First-principles data

HgBe₃S₂Se₂ [No. 25], (010) biaxial strain, ε = -2%
functional: r2SCAN
volume: 18 Å³/atom

NbTi2Si6 [C222], -0.75% uniaxial strain along [010]
functional: PET-OMAD-S (machine-learned potential)
volume: 14 Å³/atom

Cs2SnI6 [Fm-3m], -0.5% biaxial strain in the (110) plane
functional: r2SCAN+D3(BJ)-ATM
volume: 44 Å³/atom
lab value: unstrained Cs2SnI6 (Fm-3m): volume = 43.67 Å³/atom (293 K, diffraction)

zinc-blende AlSb, (001) biaxial strain, ε = +1.5%
functional: SevenNet-0 (machine-learned potential)
volume: 31 Å³/atom
lab value: unstrained AlSb (F-43m): volume = 28.86 Å³/atom (diffraction)

MoWO5 [I4mm], at 9 GPa
functional: PBE
volume: 17 Å³/atom

Zn₄SSeTe₂ [No. 156]
functional: PBE
volume: 26 Å³/atom

NbTaCSi [No. 123]
functional: MACE-MPA-0 (machine-learned potential)
volume: 14 Å³/atom

Zr₃Si₃N₈ [No. 5]
functional: SevenNet-0 (machine-learned potential)
volume: 12 Å³/atom

Ti2NbN3 [C2/m], -1% biaxial strain in the (001) plane
functional: MACE-MPA-0 (machine-learned potential)
volume: 10 Å³/atom

CaFCl [No. 129], (001) biaxial strain, ε = +1.5%
functional: MACE-MPA-0 (machine-learned potential)
volume: 18 Å³/atom
lab value: unstrained CaFCl (P4/nmm): volume = 17.23 Å³/atom (diffraction)

Al₅InN₆ [No. 157], (0001) biaxial strain, ε = +3%
functional: r2SCAN+D3(BJ)-ATM
volume: 12 Å³/atom

InGaNAs [No. 156]
functional: PBE+D3(BJ)
volume: 19 Å³/atom

h-BN, uniaxial strain ε = +1% along [1-100]
functional: GFN1-xTB (tight binding)
volume: 9 Å³/atom
lab value: unstrained BN (P63/mmc): volume = 9.04 Å³/atom (diffraction)

K₂RbBiF₆ [No. 225]
functional: PBEsol
volume: 23 Å³/atom

HfSiO₄ [No. 119]
functional: PBEsol
volume: 11 Å³/atom
lab value: HfSiO4 (I41/amd): volume = 10.73 Å³/atom (diffraction)

In6N5P [P3m1]
functional: PBEsol
volume: 17 Å³/atom

Cs₂AgBiBr₆ [No. 123], uniaxial strain ε = +3% along [100]
functional: PET-OMAD-S (machine-learned potential)
volume: 37 Å³/atom

FeCoPdNi [Pmmm], +3% biaxial strain in the (100) plane
functional: CHGNet 0.3.0 (machine-learned potential)
volume: 12 Å³/atom

D022-TiGa3 [I4/mmm]
functional: PBE
volume: 16 Å³/atom
lab value: volume = 15.75 Å³/atom (diffraction)

Sn₂GeSi [No. 160], (0001) biaxial strain, ε = +3.6%
functional: GFN1-xTB (tight binding)
volume: 29 Å³/atom

Ta₂Nb₂VMoN₆ [No. 174]
functional: PET-OMAD-S (machine-learned potential)
volume: 11 Å³/atom

WPO₅ [No. 62], uniaxial strain ε = -1% along [010]
functional: PBEsol
volume: 14 Å³/atom
lab value: unstrained WPO5 (Pna21): volume = 13.67 Å³/atom (diffraction)

spinel Y₂MgSe₄
functional: PBEsol
volume: 27 Å³/atom

WMoO₆ [No. 38]
functional: PET-OMat-S (machine-learned potential)
volume: 14 Å³/atom

MnFe₂Ni₉ [No. 164], uniaxial strain ε = +1.5% along [1-100]
functional: revTPSS
volume: 11 Å³/atom

S [No. 152]
functional: r2SCAN
remark: doubtful: it relaxed to a cell whose proportions differ from the given one's by over 8%
volume: 27 Å³/atom
lab value: S (Fddd): volume = 25.32 Å³/atom (diffraction)

Ga₂PAs [No. 8]
functional: WC
volume: 22 Å³/atom

In4TeSeS2 [P3m1]
functional: MACE-MPA-0+D3(BJ) (machine-learned potential)
volume: 30 Å³/atom

BiRuO₃ [No. 161], (0001) biaxial strain, ε = +1.6%
functional: PBE
volume: 12 Å³/atom

AlTaS4 [P-6m2]
functional: PBE+D3(BJ)
volume: 18 Å³/atom

SnGe [No. 216]
functional: MS2
volume: 28 Å³/atom

Sn₂S₂SeTe [No. 156], (0001) biaxial strain, ε = +0.75%
functional: LDA
volume: 25 Å³/atom